Calculations on orthorhombic Gd2Ru2Ir3B4 (Fmmm, no. 69) with r2SCAN meta-GGA yield a DOS at EF with SOC of 0.49 per eV per atom.
Experiment gives C9H6CrO3 (P21/m) a formation enthalpy of -441.4 kJ/mol. With r2SCAN+rVV10, we obtain for monoclinic C9H6CrO3 (benchrotrene) (P21/m, no. 11) a ΔHf of -0.28 eV atom⁻¹.
With r2SCAN+U, we obtain for SrCa2CrF8 (Pmmm) an electric field gradient (EFG) Vzz at strontium nuclei of 1.71 ×10²¹ V/m², an asymmetry parameter of the electric field gradient at Sr of 0.65, a Sr quadrupolar coupling constant CQ (absolute value) of 12.6 MHz, a highest Sr NQR frequency of 2.02 MHz, an electric field gradient (EFG) Vzz at calcium nuclei of 2.50 ×10²¹ V/m² and an asymmetry parameter of the electric field gradient at Ca of 0.78.
With r2SCAN meta-GGA, we obtain for monoclinic Sc2MgAu6 (C2/m, no. 12) an electric field gradient (EFG) Vzz at scandium nuclei of -1.02 ×10²¹ V/m², an asymmetry parameter of the electric field gradient at Sc of 0.16, a Sc quadrupolar coupling constant CQ (absolute value) of 5.45 MHz, a highest Sc NQR frequency of 1.17 MHz, an electric field gradient (EFG) Vzz at magnesium nuclei of -0.36 ×10²¹ V/m² and an asymmetry parameter of the electric field gradient at Mg of 0.86.
With r2SCAN meta-GGA, we obtain for NiAlSi (F-43m) (remark: metallic, and in good metals electrons carry most of the heat) a κe (Wiedemann–Franz, 300 K) of 110 W/(m K), a K/G of 2.21, a speed of longitudinal sound waves of 7.33 km/s, a transverse sound velocity of 3.89 km/s, an average sound velocity of 4.35 km/s, a T_Debye of 541 K and a minimum lattice thermal conductivity κ_min of 1.5 W/(m K).
With r2SCAN+rVV10, we obtain for monoclinic KLiSrCl4 (P21/m, no. 11) an electric field gradient (EFG) Vzz at potassium nuclei of -0.86 ×10²¹ V/m², an asymmetry parameter of the electric field gradient at K of 0.63, a K quadrupolar coupling constant CQ (absolute value) of 1.26 MHz, a highest K NQR frequency of 0.671 MHz, an electric field gradient (EFG) Vzz at lithium nuclei of -0.047 ×10²¹ V/m² and an asymmetry parameter of the electric field gradient at Li of 0.11.
With r2SCAN meta-GGA, we obtain for triclinic Na6HfF12 (P-1, no. 2) a hafnium 5d occupation number per atom of 1.5, a centre of gravity of the occupied Hf 5d states with respect to the top of the valence band of -3.72 eV, a fluorine 2p occupation number per atom of 5.6 and a centre of gravity of the occupied F 2p states with respect to the top of the valence band of -2.14 eV.
With r2SCAN meta-GGA, we obtain for orthorhombic V3MnRh4 (Pmc21, no. 26) a ΔHf of -0.43 eV atom⁻¹.